Simulation summary

When hexagonal V2WMoS8 (P-6m2, No. 187) (+2% uniaxial strain along [1-100]) is calculated with HSE06, the largest local magnetic moment (spin contribution) is 1.001 μ_B.
When a two-dimensional (2D) nanosheet of CrAlBr6 (on the lattice of CrFeBr6) is calculated with PBEsol, the largest local magnetic moment (spin contribution) is 2.729 μ_B.
When Mn2As3O10 (P21/m) is calculated with PBE+U, the largest local magnetic moment (spin contribution) is 4.340 μ_B.
When perovskite KNiF3 (-2.4% uniaxial strain along [110]) is calculated with PBE+U, the largest local magnetic moment (spin contribution) is 1.818 μ_B. Experimentally, unstrained KNiF3 (perovskite, Pm-3m) has an ordered moment of 2.2 μB (for Ni).
When monoclinic HfVO4 (P2_1/c, No. 14) (+1.6% uniaxial strain along [010]) is calculated with PBE, the largest local magnetic moment (spin contribution) is 0.996 μ_B.
When orthorhombic NaEu2AlP2 (Ibam, No. 72) is calculated with PBE+U, the largest local magnetic moment (spin contribution) is 6.870 μ_B.
When tetragonal CdFe2O4 (I4_1/amd, No. 141) (+3% shear strain between [110] and [001]) is calculated with PBEsol, the largest local magnetic moment (spin contribution) is 3.656 μ_B, the strain energy is 1.869 meV/atom and the shear stress is 1.737 GPa.
We ran r2SCAN on orthorhombic Rb2Li3FeO4 (Ibam, No. 72) and found that its largest local magnetic moment (spin contribution) is 3.900 μ_B.
When orthorhombic CaMnO3 is calculated with PBE+U, the largest local magnetic moment (spin contribution) is 3.160 μ_B. Experimentally, it has an ordered moment of 2.75 μB (orthorhombic perovskite, for Mn).
When orthorhombic CsVF4 (Pmmn, No. 59) is calculated with r2SCAN, the largest local magnetic moment (spin contribution) is 1.850 μ_B.
We ran PBE+U on orthorhombic NaTi4Co3O12 (Immm, No. 71) and found that its largest local magnetic moment (spin contribution) is 2.700 μ_B.
When hexagonal MnS (P6_3/mmc, No. 194) (-2.4% uniaxial strain along [11-20]) is calculated with PBE, the largest local magnetic moment (spin contribution) is 3.760 μ_B. In the lab, unstrained MnS (Fm-3m) shows an ordered moment of 4.54 μB (powder, for Mn, 4.2 K, neutron diffraction).
When monoclinic Mg2Cr3FeO8 (C2/m, No. 12) is calculated with r2SCAN, the largest local magnetic moment (spin contribution) is 4.130 μ_B.
When tetragonal SrFeCO2 (P4/mmm, No. 123) (spins ferromagnetic) is calculated with HSE06, the largest local magnetic moment (spin contribution) is 3.098 μ_B.
When orthorhombic Sr4VNbO8 (Cmmm, No. 65) is calculated with PBE+U, the largest local magnetic moment (spin contribution) is 1.790 μ_B.
When tetragonal BaMn2As2 (I4/mmm, No. 139) is calculated with LAK, the largest local magnetic moment (spin contribution) is 3.822 μ_B. When BaMn2As2 (I4/mmm) is measured, the ordered moment is 3.9 μB (ThCr2Si2 type, for Mn).
When hexagonal MnTe (P6_3/mmc, No. 194) (+1.5% biaxial strain in the (11-20) plane) is calculated with r2SCAN, the largest local magnetic moment (spin contribution) is 4.138 μ_B. In experiments on MnTe (P63/mmc), the ordered moment is 4.62 μB (for Mn, at 2 K, by neutron diffraction, on a single crystal).
When triclinic Co6CrO8 (P-1, No. 2) is calculated with PBE+U, the largest local magnetic moment (spin contribution) is 2.880 μ_B.
We ran LAK on rhombohedral TiBiSc2O6 (R3, No. 146) (on the lattice of TiBiFe2O6) and found that its largest local magnetic moment (spin contribution) is 0.364 μ_B.
When trigonal CoZnO2 (P3m1, No. 156) (spins ferromagnetic) is calculated with PBE, the largest local magnetic moment (spin contribution) is 2.436 μ_B.
We ran r2SCAN on tetragonal Mn3NiF8 (P-42m, No. 111) and found that its largest local magnetic moment (spin contribution) is 4.622 μ_B.
We ran PBE+U on Eu3Au14Bi (P3m1) and found that its largest local magnetic moment (spin contribution) is 6.720 μ_B.
When cubic ScTaFe2 (Fm-3m, No. 225) (on the lattice of TiTaFe2) is calculated with r2SCAN, the largest local magnetic moment (spin contribution) is 0.000 μ_B, the Voigt-Reuss-Hill Poisson ratio ν_VRH is 0.282, the polycrystalline longitudinal elastic wave velocity vl is 6.016 km/s, the vt (polycrystal) is 3.313 km/s and the elastic Debye temperature θD is 458.8 K.
When monoclinic Cr5Tl7O12 (C2/m, No. 12) is calculated with PBE+U, the largest local magnetic moment (spin contribution) is 3.010 μ_B.